Crystal; Symmetry; Case; measured; Theory; Remark; Result
ordered Ge6.5Si0.5C; Cm, No. 8; -3% uniaxial strain along [001]; -; DFT-r2SCAN; -; "longest Si–X distance (X = first-shell neighbor) 2.409 Å; average Poisson strain 0.576 %"
TiPt3Se6Te2; P3m1, No. 156; on the lattice of HfPt3Se6Te2; -; r2SCAN+D3(BJ); -; net magnetization 0.01 μB per atom
Cs4Pb2Cl4IBr3; Amm2, No. 38; -; -; DFT-PBEsol; -; "589 nm reflectivity 14.18 %; n at 589 nm 2.208; Im(ñ) at 589 nm 0.001; n at 193 nm 1.828"
La2Pd4CuGa3; P-4m2, No. 115; -; -; DFT-r2SCAN; -; formation energy per atom -0.79 eV atom⁻¹
BaSr3O3; Imm2; +0.5% biaxial strain in the (001) plane; -; DFT-HSE06; -; computed direct band gap 0.631 eV
CaIn2CdCl6; R3; -; -; AM05; -; formation energy per atom -1.42 eV atom⁻¹
Pd4CuAgSn2; P4/nmm, No. 129; -; -; DFT (LDA); -; average DOS within approximately ±0.4 eV of the Fermi level 0.411 states/eV per atom
SrZrSe3; Pnma; -; -; GLLB-SC; -; computed band gap 0.97 eV
KCeRu2O6; P4/mmm; -; -; SevenNet-l3i5 (machine-learned potential); without LO-TO splitting; maximum zone-center phonon frequency (no LO-TO splitting) 759 cm^-1
Ti5Fe3; Cmmm, No. 65; -; -; DFT-r2SCAN; -; volume 13.6 Å^3/atom
carbon disulfide (CS2); Pbcn, No. 60; -; CS2 (phase not stated): density 1.5539 g/cm³ (157.5 K); HSE06+D3; -; "lattice parameter a 6.096 Å; b 8.017 Å; c 7.448 Å; density 1.389 g/cc; average nearest-neighbor distance ⟨dNN⟩ 1.542 Å"
lithium metagermanate (Li2GeO3); Cmc2_1, No. 36; -; -; SevenNet-0+D3(BJ) (machine-learned potential); -; formation energy per atom -2.08 eV atom⁻¹
scheelite-type lutetium orthovanadate; I4_1/a, No. 88; -; LuVO4 (I41/amd): volume 12.80 Å³/atom (298 K, diffraction); DFT-r2SCAN; -; volume 11.4 Å^3/atom
MnFeSn; Pnma, No. 62; -3.6% biaxial strain in the (001) plane; -; DFT-HSE06; -; net magnetization 2.13 μB per atom
NbCr4Mo2; R-3m; -; -; MACE-MPA-0 (machine-learned potential); -; "elastic constant C44 114.6 GPa; Hill-averaged Poisson ratio 0.353; longitudinal sound velocity vl (polycrystalline) 6.706 km s⁻¹; shear sound speed (polycrystalline) 3.192 km s⁻¹; Debye temperature ΘD from the average sound velocity 444.0 K"
TiMnO4; P21/c; -2% biaxial strain in the (001) plane; -; DFT-r2SCAN; -; volume 9.6 Å^3/atom